Simulation summary

[DFT-PBEsol] AlN, film with its surfaces parallel to the (110) planes, ~9 Å thick, outermost Al replaced by Ga: computed min. direct gap = 0.367 eV
[PBE+D3(BJ)] ilmenite NaSbO₃(101̄1), 13.5 Å thin film: computed min. direct gap = 1.690 eV; vs experiment: bulk NaSbO3 (ilmenite, R-3): band gap 3.6 eV
[DFT-PBE] ordered Zr₀.₅Ti₀.₅O₂(010) (P2₁2₁2, orthorhombic), 5.1 Å thin film: computed min. direct gap = 2.895 eV; vs experiment: bulk Zr0.5Ti0.5O2 (alloy, Pbcn): band gap 3.65 eV (diffuse reflectance at room temperature)
[DFT-PBEsol] Cd₆Te₅Se (P31m, trigonal): computed min. direct gap = 0.382 eV
[DFT-r2SCAN] ordered SnS₀.₅Te₀.₅(010) (Cm, monoclinic), 8.5 Å thin film: computed min. direct gap = 0.930 eV
[r2SCAN+D3(BJ)] Mo2S3Te (Cm), sheet, 2 layers: computed min. direct gap = 1.431 eV
[PBE0@PBE] CdMgSSe(112̄0) (P3m1, trigonal), 8.3 Å thin film: computed min. direct gap = 3.740 eV
[HSE06@PBE] wurtzite InP(112̄0) (P6₃mc, hexagonal), 8.4 Å thin film: computed min. direct gap = 2.122 eV; vs experiment: InP (P63mc): band gap 1.42 eV (nanostructure, 300 K, photoluminescence)
[PBEsol+D3(BJ)] Bi₃SbTe₆ (Cm, monoclinic), free-standing 2D crystal, 2-layer stack: computed min. direct gap = 0.620 eV
[revPBE] Ga5P2As3 (Cm): computed min. direct gap = 1.130 eV; vs experiment: GaAs0.6P0.4 (alloy, F-43m): band gap 1.91 eV (300 K)
[DFT-r2SCAN] Mg₃STe₂(112̄0) (P3m1, trigonal), 6.5 Å thin film: computed min. direct gap = 2.804 eV
[DFT-PBE] CuPt-ordered In₀.₅Ga₀.₅As(112̄0) (R3m, rhombohedral), 4.2 Å thin film: computed min. direct gap = 1.906 eV; vs experiment: bulk In0.5Ga0.5As (alloy, F-43m): band gap 0.75 eV
[HSE06@PBE] KYS2 (R-3m), (11-20) surface, 8.1 Å film: computed min. direct gap = 3.681 eV
[HSE06@PBE] PtZnO2 (P4/nmm), sheet, 2 layers: computed min. direct gap = 2.335 eV
[DFT-PBE] cubic CsO₄Cl(110), 5.7 Å thin film (remark: doubtful: the cells may differ in a second way, such as a distortion that only some of them made, so their differences needn't come from the stated change): computed min. direct gap = 5.260 eV
[DFT-HSE06] Ga3P3H2 (R3m): computed min. direct gap = 2.287 eV
[DFT (LDA)] Mo3SSe3Te2 (Cm), sheet, 2 layers: computed min. direct gap = 1.250 eV
[DFT-PBEsol] HfO₂(001) (Pbca, orthorhombic), 10.1 Å thin film: computed min. direct gap = 3.413 eV; vs experiment: bulk HfO2 (phase not stated): smallest direct gap 5.9 eV
[revPBE+D3(BJ)] pyrite-type MgTe₂(111) (Pa3̄, cubic), 12.3 Å thin film: computed min. direct gap = 0.762 eV
[DFT-PBEsol] GaN(112̄0) (R3̄m, rhombohedral), 9.4 Å thin film: computed min. direct gap = 0.549 eV; vs experiment: bulk GaN (wurtzite, P63mc): band gap 3.4 eV (optical)
[DFT-HSE06] SiC (R3̄m, rhombohedral): computed min. direct gap = 2.662 eV; vs experiment: SiC (cubic, F-43m): smallest direct gap 6.0 eV (300 K)
[LAK] 1T-HfS₂ (P3̄m1, trigonal), free-standing 2D crystal, 3-layer stack: computed min. direct gap = 2.504 eV
[DFT-PBEsol] rock-salt NaI(110), 11.3 Å thin film: computed min. direct gap = 3.168 eV; vs experiment: bulk NaI (Fm-3m): optical gap 5.6 eV (lowest absorption peak)
[HSEsol] GaInSSe (P3̄m1, trigonal), free-standing 2D crystal, 3-layer stack: computed min. direct gap = 1.792 eV
[HSEsol] BiTeI (P3m1): computed min. direct gap = 1.539 eV; vs experiment: BiTeI (P-3m1): band gap 0.38 eV
[PBE+D3(BJ)] ordered Sn₀.₅Ge₀.₅O₂(001) (P2₁/c, monoclinic), 7.4 Å thin film: computed min. direct gap = 0.971 eV
[HSE06@PBE] 2H-ZnS(112̄0), 9.5 Å thin film: computed min. direct gap = 3.852 eV; vs experiment: bulk ZnS (2H, P63mc): band gap 3.91 eV (2 K, gap at Gamma)
[HSE06@PBE] theta-Al₂O₃(001), 11.0 Å thin film: computed min. direct gap = 4.520 eV; vs experiment: bulk Al2O3 (hR10, R-3c): band gap 8.7 eV (ceramic, >99% purity)
[DFT-PBE] Ga2Al2P3As (Cm), (010) surface, 7.9 Å film: computed min. direct gap = 1.587 eV
[PW91] pseudobrookite Ti₂MgO₅: computed min. direct gap = 2.842 eV; vs experiment: band gap 3.4 eV (pseudobrookite)
[HSEsol] In₂NP, film with its surfaces parallel to the (100) planes, approximately 8 Å thick, indexed in the ordered unit cell, with Sb on the outermost P sites: computed min. direct gap = 1.683 eV
[WC] ZnHgCdTe₃(010) (Imm2, orthorhombic), 4.5 Å thin film: computed min. direct gap = 1.971 eV